First-principles data

CuAu-ordered CuInTe<sub>2</sub> (#115) by PBE => volume 31.3 Å³ per atom [measured: CuInTe2 (I-42d): volume 29.33 Å³/atom (diffraction)]
ScWPt<sub>2</sub> (#38) by MACE-MPA-0 (machine-learned potential) => volume 16.6 Å³ per atom
In<sub>6</sub>PNAs<sub>4</sub> (#25), (001)-plane biaxial strain: -2.4% by GFN1-xTB (tight binding) => energy relative to the unstrained cell 5.467 meV/atom, mean in-plane stress, positive in tension -1.459 GPa
InGaAs<sub>2</sub> (#8) by PBE => density 5.212 g/cm³, mean distance to the nearest neighbour 2.542 Å, lattice constant a 15.64 Å, lattice constant b 4.207 Å, lattice constant c 7.307 Å, β of the conventional cell 117.6 °
GaAlN<sub>2</sub> (#156), applied [11-20]–[1-100] shear of +4.5% by LDA => energy relative to the unstrained cell 8.078 meV/atom, shear stress 5.379 GPa
GaAl<sub>7</sub>N<sub>8</sub> (#25) by PBE (remark: doubtful: it includes the strain energy of another functional's geometry) => formation energy -1.27 eV per atom
InPbSi (#194), at 1.5 gigapascals by SCAN => volume 23.6 Å³ per atom
InGa<sub>2</sub>AlO<sub>6</sub> (#8), +3% uniaxial deformation along [010] by PBEsol (remark: doubtful) => hole mass (harmonic mean over directions) 2.955 m_e